As measured, CoSe2 (Pa-3) has a volume of 16.76 Å³/atom (diffraction). We ran r2SCAN+D4 on cubic CoSe2 in Pa-3 and found that its average volume per atom is 16.7 Å³ per atom.
When chalcopyrite lithium indium telluride is calculated with DFT (PBEsol), the average volume per atom is 32.8 Å³ per atom.
When Eu3Sb4S9 (Pnma) is measured, the volume is 24.77 Å³/atom (diffraction). We ran r2SCAN+D3 on orthorhombic Eu3Sb4S9 in Pnma and found that its average volume per atom is 23.9 Å³ per atom.
When IrLu (Pm-3m) is measured, the volume is 18.46 Å³/atom (diffraction). When B2 IrLu in Pm-3m is calculated with HSE06 hybrid DFT, the average volume per atom is 18.8 Å³ per atom.
Experiment gives CdCO3 (R-3c) a volume of 11.39 Å³/atom (diffraction). We ran revPBE+D3 on otavite (cadmium carbonate) and found that its average volume per atom is 11.8 Å³ per atom.
When AlB2-type erbium disilicide is calculated with DFT (PBEsol), the average volume per atom is 18.1 Å³ per atom.
When tetragonal C12A7 (Ca12Al14O33) in I-4 is calculated with DFT (PBE), the average volume per atom is 14.9 Å³ per atom.
Measurements on Ba6Al4B14O33 (P-1) find a volume of 12.44 Å³/atom (290 K, diffraction). When triclinic Ba6Al4B14O33 in P-1 is calculated with DFT (PBEsol), the average volume per atom is 12.4 Å³ per atom.
As measured, Ru (P63/mmc) has a volume of 13.55 Å³/atom (diffraction). When ruthenium (Ru) is calculated with SCAN, the average volume per atom is 13.3 Å³ per atom.
As measured, Ba3NiTa2O9 (P-3m1) has a volume of 13.53 Å³/atom (diffraction). We ran HSEsol on trigonal barium nickel tantalate (Ba3NiTa2O9) in P-3m1 and found that its average volume per atom is 13.2 Å³ per atom.
In the lab, Ti2O3 (R-3c) shows a volume of 10.44 Å³/atom (diffraction). When corundum-type Ti2O3 in R-3c is calculated with vdW-DF2, the average volume per atom is 11.0 Å³ per atom.
Experiment gives ZnLi2Ge (F-43m) a volume of 14.28 Å³/atom (diffraction). When cubic ZnLi2Ge in F-43m is calculated with DFT-LDA, the average volume per atom is 13.3 Å³ per atom.
Experimentally, EuSe (Fm-3m) has a volume of 29.66 Å³/atom (diffraction). When rocksalt europium selenide is calculated with optB88-vdW, the average volume per atom is 28.2 Å³ per atom.
In the lab, V4Ba2Te3O18 (C2/c) shows a volume of 15.09 Å³/atom (293 K, diffraction). When monoclinic V4Ba2Te3O18 in C2/c is calculated with DFT-LDA, the average volume per atom is 14.0 Å³ per atom.
Experiment gives AgCl (Fm-3m) a volume of 21.33 Å³/atom (diffraction). We ran r2SCAN0 on rock-salt AgCl in Fm-3m and found that its average volume per atom is 21.5 Å³ per atom.
As measured, V2Hf (Fd-3m) has a volume of 16.54 Å³/atom (diffraction). When C15 V2Hf is calculated with r2SCAN meta-GGA, the average volume per atom is 16.8 Å³ per atom.